Computed values

ZrAlN2 in P-3m1 was studied in DFT-PBE, where its cell volume per atom equals 10.6 A^3/atom.
Within SevenNet-0+D3(BJ) (machine-learned potential), brucite H2MgO2 in P-3m1 is found to have a cell volume per atom of 8.1 A^3/atom. In the lab, it shows a volume of 8.20 Å³/atom (diffraction).
ringwoodite (magnesium orthosilicate) was studied in DFT-PBE, where its cell volume per atom equals 9.8 A^3/atom. In experiments on it, the volume is 9.36 Å³/atom (diffraction).
Within DFT (LDA), Ga1 In1 S3 in R3c is found to have a cell volume per atom of 19.4 A^3/atom.
Within PET-OMat-S (machine-learned potential), Hg2 Mg2 Te5 Zn1 in Cm is found to have a cell volume per atom of 34.3 A^3/atom.
Ba1 Mn4 O12 Sr3 in P6̄m2 was studied in DFT-PBE (remark: not the ground state), where its cell volume per atom equals 12.4 A^3/atom.
Na4 S1 Se5 in Cm was studied in r2SCAN+rVV10, where its cell volume per atom equals 23.7 A^3/atom.
Cd1 Se2 Zn1 in P3m1 was studied in DFT-r2SCAN, where its cell volume per atom equals 25.7 A^3/atom.